vacancy-ordered double perovskite Rb2PtCl6 (space group #225), (001)-plane biaxial strain: +1%, cell clamped out of plane by GGA-PBEsol -> total energy per atom referenced to zero strain 0.498 meV per atom, average of the two in-plane principal stresses (tension taken as positive) 0.288 GPa
NpCuSbO (space group #129) by GGA-PBEsol -> mass per unit volume 10.67 g/cm³, mean nearest-neighbour distance 2.435 Å, a 3.933 Å, cell length c 8.820 Å, Sb-site bond length averaged over the 4 nearest neighbours 2.580 Å
Ta3VCo2 (space group #42) by optPBE-vdW -> DOS within ~0.2 eV of E_F 0.956 states/eV per atom
Ag2AsPO6 (space group #12) by r²SCAN -> heat of formation -1.35 eV atom⁻¹
Al2NP (space group #160), pressure: 8 GPa by LC-ωPBE (remark: doubtful) -> calculated minimum direct band gap 5.323 eV
VZnGa (space group #194) by HSE -> magnetic moment 0.72 Bohr magnetons per atom
T-YNbO4, pressure: 3 GPa by r²SCAN -> volume per atom 12.1 Å³/atom; vs measured: YNbO4 (C2/c) at ambient pressure: volume = 12.22 Å³/atom (diffraction)
Ba2Sr2Se3Te (space group #139), pressure: 8 GPa by HSE -> ΔV/V -14.10 %
ZnWO4 (space group #88) by WC (remark: doubtful: it includes the strain energy of another functional's geometry) -> heat of formation -1.92 eV atom⁻¹; vs measured: ZnWO4 (P2/c): formation enthalpy = -1231 kJ/mol (298 K, Kubaschewski's thermochemical tables)
Pb2CdSnS4 (space group #99), (001)-plane biaxial strain: +1.5%, cell clamped out of plane by PET-OMat-S (machine-learned potential) -> total energy per atom referenced to zero strain 4.512 meV per atom, average of the two in-plane principal stresses (tension taken as positive) 1.813 GPa
ZnNiN (space group #123), at the lattice parameters of MgNiN by DFT-LDA -> magnetic moment 0.00 Bohr magnetons per atom
Ba2ZnO3 (space group P-3m1) by SevenNet-0+D3(BJ) (machine-learned potential) (remark: doubtful: the cell is unstable against strain in DFT) -> C11 -24.80 GPa, C12 190.6 GPa, C13 60.89 GPa, C33 143.4 GPa, C44 22.38 GPa
RbTiBr3 (space group #194), biaxially strained by -2.4% in the (11-20) plane by GGA-PBEsol -> a 7.469 Å, cell length c 5.637 Å, mass per unit volume 4.449 g/cm³, mean nearest-neighbour distance 2.798 Å, min. Rb–1NN distance 3.509 Å, maximum distance from Rb to its first-shell neighbors 3.866 Å; vs measured: unstrained RbTiBr3 (P63/mmc): a = 7.527, c = 6.316 Å (experimental cell quoted from ICSD 154257)
ordered Ga0.625Al0.375Sb (space group #160) by HSE -> calculated bandgap energy 1.02 eV
ZrPdNiAl (space group P-6m2) by HSE (remark: doubtful: it includes the strain energy of another functional's geometry) -> heat of formation -0.80 eV atom⁻¹
ZrTl6 (space group #225), at the lattice parameters of ZrIn6 by HSE (remark: doubtful) -> DOS within ~0.2 eV of E_F 0.452 states/eV per atom
ScGaO3 (space group #194), at the lattice parameters of ScInO3 by GGA-PBEsol -> harmonic average of the effective mass of holes over crystal directions 0.519 m_0
chalcopyrite AgGaS2 (space group #122), (100)-plane biaxial strain: +3.6%, cell clamped out of plane by GGA-PBEsol -> harmonic average of the effective mass of holes over crystal directions 0.325 m_0, median ħω of optical transitions 4.772 eV, total energy per atom referenced to zero strain 22.92 meV per atom, average of the two in-plane principal stresses (tension taken as positive) 4.665 GPa
FePt6Zn (space group #123) by rSCAN (remark: doubtful: it includes the strain energy of another functional's geometry) -> heat of formation -0.33 eV atom⁻¹
PbO2 (space group #62), (010)-plane biaxial strain: +1.5%, cell clamped out of plane by GGA-PBEsol -> total energy per atom referenced to zero strain 3.461 meV per atom, average of the two in-plane principal stresses (tension taken as positive) 3.128 GPa
Mg2PbZn2Te5 (space group I-4m2), on the lattice of Mg2CdZn2Te5 by MN15 -> calculated bandgap energy 2.68 eV
ordered Ta0.5Nb0.5W3 (space group #65) by DFT-LDA (remark: doubtful: it includes the strain energy of another functional's geometry) -> heat of formation -0.06 eV atom⁻¹
cubic PuAl3, biaxially strained by +3% in the (001) plane by GGA-PBEsol -> DOS within ~0.4 eV of E_F 1.133 states/eV per atom, average of the two in-plane principal stresses (tension taken as positive) 4.652 GPa
Be3Zn3S4Te2 (space group #156), biaxially strained by -1.5% in the (0001) plane by HSE -> a 3.765 Å, cell length c 18.88 Å, mass per unit volume 4.346 g/cm³, mean nearest-neighbour distance 2.239 Å, min. Zn–1NN distance 2.327 Å, maximum distance from Zn to its first-shell neighbors 2.634 Å